First-principles data

Formula & Space group & System & Method & Remark & Result & measured \\
\hline
GeSi11 & P-4m2 & +1.2% biaxial strain in the (001) plane & DFT (LDA) & doubtful: the gap is so narrow that the bands may be inverted & mean electron effective mass 0.26 m_e & - \\
cubic tetracobalt nitride & Pm$\bar{3}$m & - & DFT-PBEsol & - & volume 10 Å³/atom & - \\
Bi1 Ge1 Sb1 Te4 & - & 2D sheet, biaxial in-plane strain ε = +2.4% & DFT-HSE06 & doubtful & ionization energy 5.7 eV & - \\
tetragonal Al4 Ni15 Ti1 & P4/mmm & under biaxial strain of +1.5% in the (110) plane & DFT-PBEsol & - & strain normal to the (110) plane -0.997 % & - \\
trigonal Ga4 In1 N6 Y1 & P3m1 & under biaxial strain of -0.5% in the (0001) plane & PET-OMat-S (machine-learned potential) & - & energy relative to the unstrained cell 0.576 meV/atom; mean in-plane stress, positive in tension -1.381 GPa & - \\
monoclinic Ge1 O4 Si1 & P2$_1$/c & under biaxial strain of +1.5% in the (001) plane & mBJ & - & mean electron effective mass 0.40 m_e & - \\
tetragonal Co2 Ni2 Ru1 Si10 & I4mm & - & PW91 & - & density of states within about 0.4 eV of the Fermi level 0.290 states/eV per atom & - \\
monoclinic Ge1 Ni2 Pd2 Si3 & Pm & +3% biaxial strain parallel to (001), zero out-of-plane strain & DFT-PBEsol & - & mean distance to the nearest neighbour 2.386 Å; shortest distance from Ni to its first shell of neighbours 2.391 Å; longest distance from Ni to its first shell of neighbours 2.928 Å & - \\
hexagonal Co1 Rh1 & P$\bar{6}$m2 & under biaxial strain of +1.2% in the (10$\bar{1}$0) plane & DFT-PBE & - & net magnetic moment 1.2 μB/atom & - \\
elemental ruthenium & - & - & r2SCAN+rVV10 & - & volume 13 Å³/atom & volume 13.55 Å³/atom (diffraction) \\
tetragonal rubidium tetrachloropalladate(II) & P4/mmm & under biaxial strain of +2.4% in the (001) plane & DFT-PBE & - & lattice constant a 7.513 Å; lattice constant c 4.369 Å; density 2.822 g/cm³; mean distance to the nearest neighbour 2.657 Å; shortest distance from Pd to its first shell of neighbours 2.339 Å; longest distance from Pd to its first shell of neighbours 2.339 Å & unstrained Rb2PdCl4 (P4/mmm): a = 7.242, c = 4.356 Å (single crystal, single-crystal X-ray diffraction) \\
Y2TlGaO6 & R3 & - & MACE-MPA-0 (machine-learned potential) & - & volume 14 Å³/atom & - \\
tetragonal titanium nickelide & P4/nmm & +3% biaxial strain parallel to (001), zero out-of-plane strain & optB86b-vdW & - & density of states at the Fermi level 1.422 states/eV per atom; mean Fermi velocity 1.864 10⁵ m/s; energy relative to the unstrained cell 22.99 meV/atom; mean in-plane stress, positive in tension 8.474 GPa & - \\
orthorhombic Ag1 Br1 Cl1 In1 & Amm2 & -1% [100] uniaxial strain & rev-vdW-DF2 & - & lattice constant a 3.906 Å; lattice constant b 4.099 Å; lattice constant c 13.88 Å; density 5.051 g/cm³; mean distance to the nearest neighbour 2.784 Å; shortest distance from Ag to its first shell of neighbours 2.614 Å & - \\
tetragonal Co4 Cu3 Fe1 Mn4 Ni4 & I4mm & - & DFT-PBE & - & net magnetic moment 1.3 μB/atom & - \\
tetragonal Ge5 Hf1 N8 & I$\bar{4}$ & - & DFT-PBE & doubtful: it includes the strain energy of another functional's geometry & formation energy -0.2 eV/atom & - \\
Hf3Ti5N8 & Pmmm & +1.6% uniaxial strain along [100] & DFT-PBEsol & - & density of states within about 0.4 eV of the Fermi level 0.428 states/eV per atom & - \\
tetragonal Si1 Ti1 & I$\bar{4}$m2 & - & DFT-PBE & - & density of states within about 0.2 eV of the Fermi level 0.407 states/eV per atom & - \\
hexagonal erbium disilicide & P6/mmm & - & MACE-MPA-0 (machine-learned potential) & - & volume 19 Å³/atom & - \\
hexagonal Au1 Cu1 Sn2 & P$\bar{6}$m2 & under biaxial strain of -0.8% in the (0001) plane & MACE-MPA-0 (machine-learned potential) & - & energy relative to the unstrained cell 0.978 meV/atom; mean in-plane stress, positive in tension -0.912 GPa & - \\
trigonal zirconium(IV) telluride & P$\bar{3}$m1 & under biaxial strain of -2% in the (0001) plane & DFT (LDA) & - & density of states within about 0.2 eV of the Fermi level 0.349 states/eV per atom; mean Fermi velocity 5.857 10⁵ m/s; energy relative to the unstrained cell 7.120 meV/atom; mean in-plane stress, positive in tension -2.046 GPa & - \\
tetragonal Au1 Na2 & I4/mcm & - & DFT (LDA) & - & volume 23 Å³/atom & volume 25.31 Å³/atom (diffraction) \\
SnGeSi2O8 & Imm2 & at 15 GPa & DFT-PBE & - & hole mass (harmonic mean over directions) 1.269 m_e & - \\
hexagonal boron nitride & P$\bar{6}$m2 & +3% biaxial strain parallel to (0001), zero out-of-plane strain & r2SCAN+rVV10 & - & mean distance to the nearest neighbour 1.488 Å; shortest distance from N to its first shell of neighbours 1.488 Å; longest distance from N to its first shell of neighbours 1.488 Å & - \\
trigonal Hf1 Sn1 Te4 & P$\bar{3}$m1 & - & rev-vdW-DF2 & - & bulk modulus 27 GPa & - \\
monoclinic diindium trioxide & C2/m & under biaxial strain of -1% in the (100) plane & r2SCAN+D4 & doubtful & hole mass (harmonic mean over directions) 3.313 m_e & - \\
cubic barium metatitanate & Pm$\bar{3}$m & +1.6% biaxial strain parallel to (001), zero out-of-plane strain & DFT-r2SCAN & - & mean in-plane stress, positive in tension 6.226 GPa & - \\
V3Cu3Sn2 & P-6m2 & - & DFT-PBE & - & volume 15 Å³/atom & - \\
monoclinic Ga1 In10 Pb1 & C2 & - & DFT-PBE & - & volume 27 Å³/atom & - \\
Hf3ZrSe8 & P2/m & -0.75% biaxial strain in the (100) plane & HSE06@PBE & doubtful: the step to a band edge, which was taken from another method's bands, may not hold here & computed smallest direct gap 1.110 eV & - \\
WMo & R3 & -1.2% biaxial strain in the (10-10) plane & EAM (force field) & - & energy relative to the unstrained cell 6.643 meV/atom; mean in-plane stress, positive in tension -5.365 GPa & - \\
trigonal Al2 As3 Ga1 & P3m1 & - & MACE-MPA-0 (machine-learned potential) & - & lowest optical phonon at the zone centre (negative if imaginary) 62.02 cm⁻¹ & - \\